DFT results

Within MS0, Ti₃Nb₃Pd₂ (R32, #155) is found to have a formation enthalpy of -0.36 eV per atom.

Within r²SCAN+D3(BJ), orthorhombic mercury(II) oxide (+0.75% uniaxial strain along [100]) is found to have a lowest ω_opt(Γ) (< 0 if imaginary) of 37.93 cm⁻¹.

HfZnBi (I4/mmm, #139) was studied in vdW-DF, where its calculated VBM–CBM gap equals 0.00 eV.

Within MVS, IrCr₂SbO₈ (Cmmm, #65) (on the lattice of IrCr2BiO8) (remark: doubtful) is found to have a magnetic moment per atom of 0.33 μ_B/atom.

Within PET-OMat-S (machine-learned potential), Pt₄In (Imma, #74) (remark: without LO-TO splitting) is found to have a maximum zone-center phonon frequency (no LO-TO splitting) of 185 cm⁻¹.

Within GGA-PBEsol, Sr₃IrC₃P₂N (Pm, #6) (remark: without LO-TO splitting) is found to have a maximum zone-center phonon frequency (no LO-TO splitting) of 1777 cm⁻¹.

Within rSCAN, PtNi₄Al₅ (P4/m, #83) (-3% biaxial strain in the (001) plane) is found to have a DOS within ~0.2 eV of EF of 0.384 states/eV per atom.

Within r²SCAN, IrCoCu2Al6 (P3m1) is found to have a mean atomic volume of 14.6 A^3/atom.

Mn12Si5 (R32) was studied in WC (remark: doubtful: it includes the strain energy of another functional's geometry), where its formation enthalpy equals -0.11 eV per atom.

Within GGA-PBEsol, Y₃PdNiCuAl₃ (P6̄, #174) is found to have a K0 of 97 GPa.

LaNi3PtGa6 (Amm2) was studied in r²SCAN+rVV10, where its calculated VBM–CBM gap equals 0.00 eV.

Within EV93, PZO (PbZrO₃) (Amm2, #38) (+4.5% shear strain between [100] and [010]) is found to have a calculated lowest direct band-gap energy E_dir of 3.281 eV.

Within PBEsol+D3(BJ), ZnSi₅ (Cmmm, #65) (remark: doubtful: it includes the strain energy of another functional's geometry) is found to have a formation enthalpy of 0.30 eV per atom.

Cu2ZnTiS4 (Pmn21) was studied in BLYP, where its me* equals 1.55 m0.

VPt3 (I4/mmm) (on the lattice of VAg3) was studied in GGA-PBEsol, where its magnetic moment per atom equals 0.19 μ_B/atom. When unstrained VPt3 (I4/mmm) is measured, the saturation moment per atom is 0.025 μB (4.2 K, high-field magnetization to 150 kOe).

ordered MgSn₀.₅Ge₀.₅P₂ (I4̄, #82) was studied in r²SCAN, where its unit-cell parameter a equals 5.819 angstrom, its cell length c equals 11.08 angstrom, its crystal density equals 3.221 g/cm^3 and its mean nearest-neighbour distance equals 2.409 angstrom.

Within GGA-PBEsol, Ir₄Zn₃Si (I4/mmm, #139) is found to have a mean atomic volume of 13.2 A^3/atom.

K₂SBr₃Cl₃ (Fmm2, #42) was studied in r²SCAN, where its formation enthalpy equals -1.08 eV per atom.

PdWS₂Se₂ (P3̄m1, #164) was studied in rev-vdW-DF2, where its formation enthalpy equals -0.29 eV per atom.

Ga2AlPSe3 (Cm) was studied in GGA-PBEsol, where its mean atomic volume equals 23.0 A^3/atom.

Within PBEsol+DMFT, PtPdSi (Pnma, #62) is found to have a maximum long-time d-shell magnetic moment in the paramagnetic phase of 0.010 μ_B, a maximum instantaneous local moment of a d shell of 0.730 μ_B and an effective mass enhancement of 1.011.

ordered InSbS₁.₅Te₁.₅ (P2/m, #10) was studied in BEEF-vdW, where its mean atomic volume equals 29.5 A^3/atom.

Within vdW-DF3-opt2, ScZrBi (P4/nmm, #129) is found to have a lowest ω_opt(Γ) (< 0 if imaginary) of 61.60 cm⁻¹.

Within GGA-PBEsol, Cs₂InH₅ (P4/mmm, #123) is found to have a calculated VBM–CBM gap of 1.49 eV.